DFT results

formula  space group  case  expt.  functional  remark  result
LaYO3  P3m1  neutral O vacancy (12-fold site), 30-atom cell, from the pure elements  -  DFT (PBE)  -  E_f 6.14 eV
Hf3ZrO8  I-42m  -  -  DFT (PBE)  doubtful: it includes the strain energy of another functional's geometry  E_form -3.52 eV/atom
trigonal ordered Al0.5Ga0.5As  P3m1, trigonal  (11-20) face, 16.0 Å thick layer  -  HSE06@PBE  -  calculated direct band gap 1.877 eV
monoclinic CoAl7  C2/m, monoclinic  (010) face, 7.1 Å thick layer  -  DFT (PBEsol)  -  average nearest-neighbour interatomic distance 2.596 angstrom; geometric slab thickness excluding atomic radii 5.893 angstrom; minimum nearest-neighbour distance 2.401 angstrom
HfGeO4  Cmmm  -  HfGeO4 (I41/a): volume 10.34 Å³/atom (diffraction)  r2SCAN meta-GGA  -  volume per atom 10.9 A^3/atom
orthorhombic ordered In0.4Ga0.2Al0.4Sb  Imm2, orthorhombic  -  -  PET-OMat-S (machine-learned potential)  -  E_form -0.12 eV/atom
monoclinic RbAuI3  C2/m, monoclinic  -  -  revTPSS  -  conduction-band effective mass 0.32 m₀
rhombohedral germanium telluride  -  Ge_i⁰ center, Te-rich chemical potentials, 32 atoms per supercell, biaxial ε_∥ = -1.6% in (0001)  -  DFT (PBEsol)  -  E_f 2.54 eV
hieratite (potassium fluorosilicate)  -  (110) face, 5.7 Å thick layer  -  r2SCAN meta-GGA  -  average nearest-neighbour interatomic distance 1.915 angstrom; geometric slab thickness excluding atomic radii 4.949 angstrom; minimum nearest-neighbour distance 1.674 angstrom
CrSiTe3  R-3  -  band gap 0.4 eV (layered rhombohedral R-3, single crystal, 300 K, UV-visible absorption), ordered moment 2.8 μB (rhombohedral van der Waals layered, single crystal, for Cr, 2 K, isothermal magnetization)  HSE06 hybrid DFT  -  calculated largest E_g near the Fermi energy 0.704 eV; calculated HOMO-LUMO gap 0.704 eV; highest spin magnetic moment among all atomic sites 3.270 μB
hexagonal zirconium trichloride (ZrCl3)  P63/mcm, hexagonal  -  -  DFT (PBE)  doubtful  near-Fermi-level density of states (DOS, window half-width ≈ 0.4 eV) 0.266 states/eV per atom
tetragonal Ga2AlP3  I-4m2, tetragonal  (100) face, 7.7 Å thick layer  -  DFT (PBE)  -  calculated band gap E_g 1.27 eV
orthorhombic Ca6N2AsP  Pmn21, orthorhombic  -  -  DFT (PBE)  doubtful: it includes the strain energy of another functional's geometry  ΔE_mix vs. Pnma Ca3NAs and Pnma Ca3NP 2.231 meV per atom
orthorhombic SnCSi22  Amm2, orthorhombic  -  -  PET-MAD-S 1.6 (machine-learned potential)  -  E_form 0.08 eV/atom
CsAl3  F222  Sn substituting for Al (4-fold site), 1 in 18  -  DFT-LDA  -  calculated HOMO-LUMO gap 0.000 eV
chalcopyrite CuGaSe2  I-42d  neutral Ga-on-Cu antisite, 32-atom cell, from the pure elements  -  PET-OMAD-S+D3(BJ) (machine-learned potential)  -  E_f 1.21 eV
rutile (titanium dioxide)  -  (110) face, 9.7 Å thick layer  TiO2 (rutile, P42/mnm): electron affinity 3.9 eV (approximate)  DFT (PBEsol)  -  electron affinity 6.04 eV
alpha-cristobalite silica  P41212, tetragonal  Ge_Si center, 1-in-8 replacement  undoped SiO2 (phase not stated): band gap 9.0 eV (300 K)  HSE06@PBE  -  calculated largest E_g near the Fermi energy 6.889 eV; calculated HOMO-LUMO gap 6.889 eV
hexagonal ordered W0.75Mo0.25S2  P-6m2, hexagonal  Cu_i⁰ center, 48-atom supercell  -  PBE+D3(BJ)  doubtful  net spin magnetization integrated over the cell 0.000 μB; highest spin magnetic moment among all atomic sites 0.000 μB
triclinic ordered SnS1.5Se0.5  P1, triclinic  Nb_Sn center (site 3 of 4), 1-in-8 replacement  -  PBE+D3(BJ)  -  a 3.706 angstrom; b-axis lattice constant 6.411 angstrom; cell parameter along the c axis 12.25 angstrom; avg. dopant–NN distance (6 neighbors) 2.502 angstrom; change in average atomic volume -0.816 %
CuBiS2  Pnma  -  band gap 1.65 eV (approximate value)  DFT (PBE)  -  calculated largest E_g near the Fermi energy 0.508 eV; calculated HOMO-LUMO gap 0.508 eV
tetragonal ordered Sn0.5Si0.5O2  P-421m, tetragonal  (100) face, 9.1 Å thick layer  -  DFT (PBE)  -  average nearest-neighbour interatomic distance 1.767 angstrom; geometric slab thickness excluding atomic radii 8.826 angstrom; minimum nearest-neighbour distance 1.643 angstrom
Ba2SnO4  Pbam  Ga substituting for Sn, 1 in 4  -  DFT (PBE)  -  energy of substitution 0.88 eV
orthorhombic ordered W0.5Mo0.5HfSe4  Pmm2, orthorhombic  -  -  PBE+D3(BJ)  -  volume per atom 21.6 A^3/atom
orthorhombic Nb2Si3C5  Imm2, orthorhombic  -  -  PET-MAD-S 1.6 (machine-learned potential)  -  volume per atom 11.8 A^3/atom
KYS2  R-3m  (11-20) surface, 10.1 Å film  -  DFT (PBEsol)  -  electron affinity 2.50 eV
tetragonal Cu2TlS2  I4/mmm, tetragonal  -  -  DFT (PBEsol)  -  E_form -0.29 eV/atom
rhombohedral BiInSe3  R3m, rhombohedral  two-dimensional structure, 1L nanosheet  -  DFT-LDA  -  directional harmonic mean hole mass ⟨1/m_h*⟩⁻¹ 0.422 m₀
trigonal MoSnSi  P3212, trigonal  In_Sn center, 1-in-9 replacement  -  r2SCAN meta-GGA  -  energy of substitution -0.08 eV
trigonal BaCd2P2  P-3m1, trigonal  (10-11) face, 6.9 Å thick layer  bulk BaCd2P2 (P-3m1): band gap 1.51 eV (extrapolated with Varshni's formula, for 0 K, by photoluminescence)  PBE0@PBE  -  calculated band gap E_g 2.33 eV
rhombohedral RuPdSi4  R-3m, rhombohedral  (11-20) face, 4.0 Å thick layer  -  DFT (PBEsol)  -  average nearest-neighbour interatomic distance 2.397 angstrom; geometric slab thickness excluding atomic radii 2.343 angstrom; minimum nearest-neighbour distance 2.320 angstrom
auricupride (AuCu3)  -  (111) face, 8.6 Å thick layer  -  rSCAN  -  work function Φ 5.00 eV